* cubic ordered Mg0.25Zn0.75Te in P-43m: GW (G₀W₀@HSE06) computed band gap E_g 2.78 eV; vs expt.: Mg0.25Zn0.75Te (alloy, F-43m): band gap = 2.4 eV (UV-vis-NIR transmittance)
* HfNiSi3 in P2/m: MACE-MPA-0 (machine-learned potential) volume per atom 15.1 Å³ per atom
* orthorhombic Sc4PAsBi2 in Imma, C2/m atomic arrangement with 62% mixed pairs: PET-MAD-S 1.6 (machine-learned potential) isotropic shear modulus μ (Hill approximation) 45.48 GPa, Young's modulus (Voigt–Reuss–Hill average) 112.9 GPa, highest phonon frequency at q = 0 for the cell used in the calculation 292.7 cm^-1, ΔE relative to the P2/m ordered structure (46% unlike pairs) 52.08 meV per atom, isotropic Poisson ratio (VRH) 0.241, speed of sound (longitudinal, polycrystalline) 4.596 km s⁻¹
* orthorhombic Ni5Al7 in Amm2: hybrid DFT (HSE06) volume per atom 12.9 Å³ per atom
* FePdF6 in R-3: DFT (r2SCAN) electronic density of states near the Fermi level (within about 0.2 eV) 0.382 states/eV per atom, spin polarization near E_F -100 %, largest local magnetic moment (spin contribution) 4.111 μ_B
* AsO2 in Pmna: DFT (LDA) electronic density of states near the Fermi level (within about 0.4 eV) 0.029 states/eV per atom
* tetragonal LaNi2Sb2 in I4/mmm: BEEF-vdW computed band gap E_g 0.00 eV
* monoclinic C14H24Ge2 in C2/m: evGW0@r2SCAN computed band gap E_g 7.71 eV
* rhombohedral TaNbV2O6 in R3, magnetic moments reversed on every other (0001) plane: DFT (r2SCAN) volume per atom 11.2 Å³ per atom
* monoclinic MoPt2S6 in C2/m: r2SCAN+rVV10 net magnetic moment μ 0.22 μB per atom
* monoclinic magnesium antimonate in C2/m: DFT (r2SCAN) median photon energy hν for optical transitions 9.530 eV
* WSe2 in P-6m2, at 2 GPa: DFT (LDA) effective mass of electrons 0.48 m₀
* monoclinic Rb2Al2As2O in C2/m: hybrid DFT (HSE06) volume per atom 24.4 Å³ per atom
* rhombohedral Nb3Co2Mo2 in R-3m: PET-OMat-S (machine-learned potential) single-crystal elastic constant C44 54.48 GPa, isotropic Poisson ratio (VRH) 0.352, speed of sound (longitudinal, polycrystalline) 5.261 km s⁻¹, speed of sound (shear waves, polycrystal) 2.512 km s⁻¹, Θ_D (elastic) 337.4 K
* trigonal Ru3Cu2Co7 in P3m1, keeping the Ru3Al2Co7 lattice: DFT (PBEsol) electronic density of states near the Fermi level (within about 0.4 eV) 1.011 states/eV per atom, spin polarization near E_F -30.66 %, largest local magnetic moment (spin contribution) 1.738 μ_B
* 1T-tantalum diselenide: PET-OMAD-S (machine-learned potential) (remark: doubtful: it includes the strain energy of another functional's geometry) ΔE_f -0.81 eV atom⁻¹
* rhombohedral Ta2Nb2VC5 in R3m, biaxial ε_∥ = +0.75%, (0001) plane: DFT (r2SCAN) volume per atom 10.9 Å³ per atom
* monoclinic Ti2W3Ni in C2: hybrid DFT (HSE06) electronic density of states near the Fermi level (within about 0.2 eV) 0.512 states/eV per atom
* monoclinic Si4CSn3 in Cm: DFT (r2SCAN) shortest bond length from C to its first coordination sphere 1.905 Å, longest C–neighbour distance in the first coordination sphere 2.214 Å
* monoclinic Zn6SSe2Te3 in Pm, (001) biaxial strain, ε_∥ = +3%, ε_⊥ = 0: DFT (PBEsol) hole eff. mass (directional harmonic avg.) 0.201 m₀, E(ε) − E(0) 17.10 meV per atom, average of the two in-plane principal stresses (tension taken as positive) 3.646 GPa
* tetragonal Ta2MoGa2 in P4/mbm: DFT (PBEsol) volume per atom 15.9 Å³ per atom
* rhombohedral ScHfP2 in R-3m: DFT (LDA) electronic density of states near the Fermi level (within about 0.2 eV) 0.351 states/eV per atom, mean magnitude of the group velocity on the Fermi surface 6.737 10⁵ m/s
* Mg3PtGa3Ge2 in P-62m: PET-MAD-S 1.6 (machine-learned potential) isotropic shear modulus μ (Hill approximation) 22.62 GPa, Young's modulus (Voigt–Reuss–Hill average) 61.38 GPa, single-crystal elastic constant C11 95.82 GPa, single-crystal elastic constant C12 52.30 GPa, single-crystal elastic constant C13 56.39 GPa, single-crystal elastic constant C33 129.1 GPa
* Ba2InO4 in I4/mmm: SevenNet-l3i5 (machine-learned potential) single-crystal elastic constant C44 33.67 GPa, isotropic Poisson ratio (VRH) 0.308, speed of sound (longitudinal, polycrystalline) 4.690 km s⁻¹, speed of sound (shear waves, polycrystal) 2.469 km s⁻¹, Θ_D (elastic) 314.2 K
* monoclinic Ga4Te2SeS in Pm, under uniaxial strain of -1% in the [010] direction: r2SCAN+D3(BJ) volume per atom 26.7 Å³ per atom
* tetragonal Hf5Fe4Al in P4/mmm: HISS electronic density of states near the Fermi level (within about 0.2 eV) 0.271 states/eV per atom, largest local magnetic moment (spin contribution) 1.668 μ_B
* tetragonal PtAgCu6 in P4/mmm: DFT (r2SCAN) a 3.719 Å, lattice constant c 7.351 Å, volumetric mass density 11.18 g/cm3, mean nearest-neighbor separation 2.602 Å
* Ge3SeTe2 in Immm: hybrid DFT (HSE06) computed smallest valence-to-conduction band gap at the same k-point 0.412 eV
* NiCuAl4 in P3m1: PET-OMat-S (machine-learned potential) (remark: without LO-TO splitting) highest phonon wavenumber at q = 0 (without LO–TO splitting) 353 cm^-1
* monoclinic SnSbSe2 in P21/m, biaxial ε_∥ = -1.5%, (001) plane: DFT (r2SCAN) (remark: doubtful) longest Sn–neighbour distance in the first coordination sphere 3.302 Å
* orthorhombic NaAgSe in Cmme, keeping the NaAgS lattice: DFT (PBEsol) effective mass of electrons 0.29 m₀
* rhombohedral Ta7Li6 in R-3m, keeping the Ta7Cu6 lattice: N12 electronic density of states near the Fermi level (within about 0.4 eV) 0.843 states/eV per atom